DFT results

rev-vdW-DF2 run on Nb2WMoSe8 [Pmm2] finished: computed band gap = 0.00 eV
DFT (PBEsol) run on Mg2SSe [P3m1, #156], [0001] axis strained uniaxially by +1% (remark: without LO-TO splitting) finished: top optical phonon = 330 cm-1
PET-OMAD-S (machine-learned potential) run on hafnium zirconium tantalum nitride HfZr2TaN4 [P3m1, #156], -0.5% isotropic strain within the (0001) plane finished: energy relative to the unstrained cell = 0.998 meV/atom, mean in-plane stress, positive in tension = -2.712 GPa
HSE06 hybrid DFT run on TaNbO5 [Pm], +2.4% biaxial strain in the (001) plane finished: computed smallest direct gap = 3.159 eV
PBE0 run on indium gallium arsenide In2GaAs3 [P63mc, #186] finished: computed smallest direct gap = 0.362 eV
HSE06@PBE run on orthorhombic zinc germanium nitride, -3% isotropic strain within the (001) plane finished: computed band gap = 3.35 eV; vs experiment: ZnGeN2 (Pna21): band gap 3.4 eV (vapor-liquid-solid grown, photoluminescence)
DFT (PBE) run on zirconium niobium silicide ZrNbSi2 [Pmmm, #47] finished: volume = 17.0 Å³/atom
HSE06@PBE run on ZrO2 [Pca21] finished: computed band gap = 5.86 eV; vs experiment: ZrO2 (phase not stated): band gap 5.8 eV (gate oxide)
DFT (PBE) run on cubic perovskite lead metastannate finished: computed band gap = 0.76 eV; vs experiment: PbSnO3 (Fd-3m): band gap 2.8 eV (powder, UV-vis diffuse reflectance)
SevenNet-0 (machine-learned potential) run on Na2Ba3Sr3 intermetallic [R3m, #160] finished: lowest optical phonon at the zone centre (negative if imaginary) = 34.13 cm⁻¹
MACE-MPA-0 (machine-learned potential) run on Ca2TiSnO6 [Pmm2] finished: volume = 13.1 Å³/atom
DFT-LDA run on Zn4TeSe3 [P-43m, #215] finished: hole mass (harmonic mean over directions) = 0.157 m_e